According to HSEsol, VSn2S5Se (space group P3m1) (-0.8% uniaxial strain along [1-100]) has a net spin moment of 0.12 μB per atom.
At the r2SCAN level, PtNi (space group P-3m1) shows a net spin moment of 0.59 μB per atom. Experiment gives Ni0.5Pt0.5 (alloy, Fm-3m) a saturation moment per atom of 0.22 μB (average moment per atom).
According to PBEsol, Mg<sub>2</sub>LaCo<sub>9</sub> (space group R-3m) (remark: doubtful) has a net spin moment of 1.03 μB per atom.
According to PBEsol, NaCl-type terbium arsenide (-0.75% isotropic strain within the (001) plane) has a net spin moment of 2.99 μB per atom.
At the PW91 level, CaMn<sub>2</sub>PAs (space group I4mm) shows a net spin moment of 0.61 μB per atom.
At the r2SCAN level, Fe<sub>2</sub>Co<sub>2</sub>N (space group P4/mmm) (+0.8% isotropic strain within the (001) plane) shows a net spin moment of 1.77 μB per atom.
At the PBEsol level, RuNiCo (space group P3m1) (at the lattice parameters of RuIrCo) (remark: doubtful) shows a net spin moment of 0.00 μB per atom.
At the LAK level, Cr<sub>4</sub>C<sub>3</sub>N (space group Pm-3m) (at the lattice parameters of Nb<sub>4</sub>C<sub>3</sub>N) shows a net spin moment of 1.13 μB per atom.
At the PBE0 level, gadolinium scandate (space group P3m1) shows a net spin moment of 1.40 μB per atom.
At the LDA level, BiVTe<sub>4</sub> (space group P-6m2) shows a net spin moment of 0.13 μB per atom.
According to LDA, VSSe (space group P-6m2) (magnetic ordering: ferromagnetic) has a net spin moment of 0.08 μB per atom.
At the LAK level, cubic Mo<sub>4</sub>GaSe<sub>8</sub> (+1.6% isotropic strain within the (001) plane) shows a net spin moment of 0.08 μB per atom.